First-principles data

formula, space group, system, theory, remark, result, lab value
Au3BMg, "Amm2, No. 38", in the unit cell of MgRh3B, TM, -, D(E) averaged from about 0.2 eV below to about 0.2 eV above EF 0.455 states/eV per atom, -
BiCu2LiS4, "I-42m, No. 121", -, PET-MAD-S 1.6 (machine-learned potential), -, E_f -0.5 eV atom⁻¹, -
CdMgO2, "I-42d, No. 122", -, hybrid DFT (HSE06), -, calculated bandgap 2.7 eV, -
Al2Ga3N3Sb2, "R3m, No. 160", -, PET-OMAD-S (machine-learned potential), -, lowest zone-centre optic mode frequency (negative when imaginary) -27.15 cm⁻¹, -
Ga6As5Sb, P3m1, -, GFN1-xTB (tight binding), -, volume 25 Å^3/atom, -
BaNb2O6, "C2/m, No. 12", -, hybrid DFT (HSE06), -, calculated bandgap 5.1 eV, "BaNb2O6 (C2221): band gap = 3.84 eV (powder, diffuse reflectance)"
Al3Si3Y2, "Pmmm, No. 47", in the unit cell of Y2Ga3Al3, DFT (LDA), -, calculated bandgap 0.0 eV, -
GeSi7, "Pmm2, No. 25", under uniaxial strain of +3% in the [001] direction, DFT (r2SCAN), -, strain-induced change in total energy 7.543 meV/atom; uniaxial stress (tension positive) 4.054 GPa, -
AgInLaSr, "F-43m, No. 216", -, DFT-PBEsol, -, density 6.416 g/cm³; mean nearest-neighbour distance 3.355 Å; unit cell dimension a 7.748 Å; average nearest-neighbor distance at the 8-coordinate Sr site 3.355 Å, -
FLiRb2Te, "P4/mmm, No. 123", -, SevenNet-l3i5 (machine-learned potential), -, lowest zone-centre optic mode frequency (negative when imaginary) -319.2 cm⁻¹, -
Mg2BN2Cl, C2/c, -, PBEsol0, -, calculated bandgap 5.4 eV, -
HgV2O6, Amm2, -, hybrid DFT (HSE06), -, E_f -1.9 eV atom⁻¹, -
Sr2ZnO2Br2, C2/m, on the lattice of Sr2ZnO2I2, DFT (r2SCAN), -, lowest zone-centre optic mode frequency (negative when imaginary) 20.87 cm⁻¹; direction-averaged optical dielectric constant 3.259; zero-frequency electronic refractive index (directional average) 1.805, -
monoclinic FLuO, -, -, DFT (r2SCAN), without LO-TO splitting, ω_max(Γ) 638 cm⁻¹, -
Au4Mo, "R-3m, No. 166", -, MACE-MPA-0 (machine-learned potential), -, E_f 0.2 eV atom⁻¹, -
Hg2Mg3S4Se2Zn, "Pm, No. 6", -, MACE-MPA-0+D3(BJ) (machine-learned potential), -, transverse sound velocity vt of the polycrystalline aggregate 1.734 km s⁻¹; θD from the mean sound velocity 201.7 K, -
CsLiNiF6, P312, -, PET-OMAD-S (machine-learned potential), -, Voigt–Reuss–Hill shear modulus 11.76 GPa; E_Hill 30.73 GPa; C11 40.59 GPa; C12 16.91 GPa; C13 17.67 GPa; C33 55.37 GPa, -
A15 PdV3, -, -, DFT (r2SCAN), -, D(E) averaged from about 0.2 eV below to about 0.2 eV above EF 1.502 states/eV per atom, -
AuInSn2, "P4/mmm, No. 123", -, PET-OMat-S (machine-learned potential), -, lowest zone-centre optic mode frequency (negative when imaginary) 41.01 cm⁻¹, -
La2NiZn, "Amm2, No. 38", "+3% (001) biaxial strain, out-of-plane dimension fixed", AM05, -, calculated bandgap 0.0 eV, -
CdPb5S6, "P-3m1, No. 164", -, hybrid DFT (HSE06), -, calculated smallest direct gap 1.027 eV; mh* (harmonic average over directions) 0.218 mₑ, -
TiZn, "P4/nmm, No. 129", -, DFT-PBEsol, -, E_f -0.2 eV atom⁻¹, -
Br2Li4NNa, "R-3m, No. 166", -, PBEsol+D3(BJ), without LO-TO splitting, ω_max(Γ) 707 cm⁻¹, -
Au2CsK2P2Rb, "Pm, No. 6", -1% biaxial strain parallel to (001), hybrid DFT (HSE06), -, lowest zone-centre optic mode frequency (negative when imaginary) 36.19 cm⁻¹, -